First-principles data

PW91 gives the 2H-AlN (101̄0) surface (t_film = 13.5 Å) an E_vac − E_CBM of 2.9 eV. As measured, AlN (wurtzite, P63mc) has an electron affinity of 1.9 eV (298 K).
SevenNet-0 (machine-learned potential) gives MgScGaO₄ [R3m] a formation energy per atom of -2.7 eV/atom.
r²SCAN+rVV10 gives a neutral Na vacancy in Na2O [Fm-3m] (48-atom cell, O-rich) an E_f of 0.7 eV.
PET-OMat-S (machine-learned potential) predicts that Si₃C₅ [P4̄3m] has a transverse elastic wave velocity in the polycrystal of 7.964 km/s and a Debye temperature from elastic wave velocities of 1240 K.
rev-vdW-DF2 gives HfSnZr₂S₈ [P2/m] a mean atomic volume of 22 Å³/atom.
PET-OMAD-S (machine-learned potential) gives InGa3PBi3 [R3m] a bulk modulus B of 45 GPa.
PET-OMAD-S (machine-learned potential) predicts that ScTa2NbRe2 [Cm] has a formation energy per atom of -0.1 eV/atom.
DFT (PBE) gives Bi_Pb in macedonite (PbTiO₃) (1/6 substitution) (remark: doubtful: it includes the strain energy of another functional's geometry) a ΔE_sub of 1.6 eV.
revPBE+D3(BJ) gives Li₄Ag₄SO₃ [Imm2] a computed bandgap of 1.2 eV.
MACE-MPA-0 (machine-learned potential) gives neutral v_Mo in NbMo [Cmmm] (biaxially strained by -1.5% in the (100) plane, supercell of 32 atoms, niobium-rich) an E_f of 2.8 eV.
PBE+D4 predicts that the wurtzite ZnO (101̄0) surface (t_film = 14.2 Å) has an ionisation energy of 5.8 eV. Measurements on it find an ionisation energy of 7.82 eV ((10-10) face).
PW91 gives NiCuAl₂ [P4/mmm] a DOS near EF (about ±0.2 eV) of 0.224 states/eV per atom and a mean Fermi speed of 8.821 10⁵ m/s.
DFT (PBE) gives the MoSiO₄ (100) surface [Cmmm] (t_film = 12.7 Å) a surface energy γ of 1.0 J m-2.
HSE06@PBE gives gamma-InSe [R3m] a computed minimum direct band gap of 0.850 eV. When it is measured, the smallest direct gap is 1.35 eV (rhombohedral).
rSCAN gives YAlO3 [R32] a computed bandgap of 4.9 eV.
PET-OMat-S (machine-learned potential) gives the TaNbC (112̄0) surface [P3m1] (t_film = 6.3 Å) a surface energy γ of 3.1 J m-2.
DFT (PBEsol) gives neutral v_Si (site 1 of 4) in GeSi₂N₄ [Pm] (28-atom supercell) a M_tot per cell of 4 μ_B.
r²SCAN+D3(BJ) predicts that a sheet of Ga₃Te₂Se [Cm] (2-layer-thick film) (remark: doubtful) has an ionisation energy of 5.3 eV.
WC gives Li₂AlGaTe₄ [I4̄] (remark: doubtful: it includes the strain energy of another functional's geometry) a ΔE_mix vs. I4̄2d LiGaTe₂ and I4̄2d LiAlTe₂ of 0.736 meV per atom.
DFT (PBEsol) gives neutral v_Sr in cubic SrSi₂ (supercell of 24 atoms, under strontium-rich conditions) an E_f of 2.8 eV.
DFT (PBEsol) predicts that the (110) surface of CdO [Fm-3m] (10.1 Å film) (remark: doubtful: it includes the strain energy of another functional's geometry) has a surface energy γ of 1.3 J m-2. When CdO (Fm-3m) is measured, the mean surface energy is 0.5 J/m² (rough surface enthalpy from heat of dissolution of powder, heat of solution calorimetry).
r2SCAN meta-GGA gives neutral v_In (site 1 of 3) in In₃GaP₄ [Cm] (32-atom supercell) a mean radial displacement of the defect's first coordination shell (positive outward) of -0.068 Å and a maximum displacement of a host atom from its unrelaxed position of 0.408 Å.
WC predicts that the (100) surface of Hg5S4Se [I-4m2] (6.3 Å film) (remark: doubtful: it includes the strain energy of another functional's geometry) has a surface energy γ of 0.3 J m-2.
r2SCAN meta-GGA predicts that WMoN₂ [P3m1] has a DOS near EF (about ±0.4 eV) of 0.646 states/eV per atom.